Simulation summary

According to PBEsol, tetragonal ordered Ge0.5Si0.5O2 (I41md) ([001] axis strained by +2.25%, remaining dimensions unchanged) has a theoretical band gap of 2.59 eV.
At the HSE06@PBE level, rhombohedral Al6P5As (R3) shows a theoretical band gap of 2.61 eV.
At the PBEsol level, triclinic ordered CdSn0.5Ge0.5As2 (P1) shows a theoretical band gap of 0.00 eV.
According to PBE0@PBE, an atomically thin sheet of Sn3S4Se2 has a theoretical band gap of 2.46 eV.
According to HSE06@PBE, rhombohedral Ba2PCl (R-3m) (+3% (10-10) biaxial strain) has a theoretical band gap of 1.84 eV.
At the PBEsol level, orthorhombic ordered SnW0.5Mo0.5Se4 (Imm2) ([001] axis strained by +2.4%, remaining dimensions unchanged) shows a theoretical band gap of 0.00 eV.
At the HSE06@PBE level, rhombohedral Hf5SiN8 (R-3m) (at p = 10 GPa) shows a theoretical band gap of 2.15 eV.
At the GW (G₀W₀@PBE) level, rutile SnO2 shows a theoretical band gap of 2.51 eV. In the lab, SnO2 (P42/mnm) shows a band gap of 3.6 eV (300 K, optical).
At the GW (G₀W₀@LDA) level, rock-salt KI (at p = 4.5 GPa) shows a theoretical band gap of 6.44 eV. In experiments on KI (rocksalt, Fm-3m) at ambient pressure, the band gap is 6.0 eV.
According to HSE06@PBE, trigonal GeBi2Sb2Te7 (P3m1) (+3% (0001) biaxial strain) (remark: doubtful: the step to a band edge, which was taken from another method's bands, may not hold here) has a theoretical band gap of 0.30 eV.
At the TASK level, B1 AgCl (starting from the P21/m structure) shows a theoretical band gap of 2.43 eV. When it is measured, the band gap is 3.2 eV (rock-salt, 300 K, indirect).
According to HSE06@PBE, trigonal ordered Mg0.5Zn0.5Se (P3m1) (+0.75% uniaxial strain parallel to [0001]) has a theoretical band gap of 2.64 eV.
At the HSE06 level, Ge2Ga2Te5 (Cm) shows a theoretical band gap of 0.00 eV.
At the PBEsol level, Hf4Sn2SiGeO16 (P-4m2) (+1.6% uniaxial strain along [110]) shows a theoretical band gap of 3.22 eV.
At the GLLB-SC level, rutile-type ZrO2 ((001) plane strained biaxially by +3.6%, remaining dimensions unchanged) shows a theoretical band gap of 6.42 eV. Experimentally, ZrO2 (phase not stated) has a band gap of 5.8 eV (gate oxide).
According to LDA (VWN), Rh2O3(II)-type In2O3 has a theoretical band gap of 0.64 eV. Experimentally, In2O3 (bixbyite, Ia-3) has a band gap of 2.7 eV (indirect, from optical absorption, approximate).
According to HSE06@PBE, SnGeSiN4 (Pm) (+1% biaxial strain in the (001) plane) has a theoretical band gap of 2.77 eV.
According to PBE, orthorhombic PdNiGe2 (Pmn21) (-0.8% (010) biaxial strain) has a theoretical band gap of 0.00 eV.
According to HSE06, monoclinic YSc4In3N8 (Pm) ((001) plane strained biaxially by +2%, remaining dimensions unchanged) has a theoretical band gap of 2.25 eV.
According to HSEsol, monoclinic Al3PAsSb (Cm) has a theoretical band gap of 1.51 eV.
At the PBE level, a sheet of Sb2Se3 shows a theoretical band gap of 0.53 eV.
At the PBEsol level, orthorhombic Hf3NbO8 (Amm2) (-2% uniaxial strain parallel to [010]) shows a theoretical band gap of 0.00 eV.
At the HSE06 level, tetragonal La2NClI2 (P-4m2) shows a theoretical band gap of 1.82 eV.
At the HSE06@PBE level, Cs4CdAsP (R3m) shows a theoretical band gap of 1.22 eV.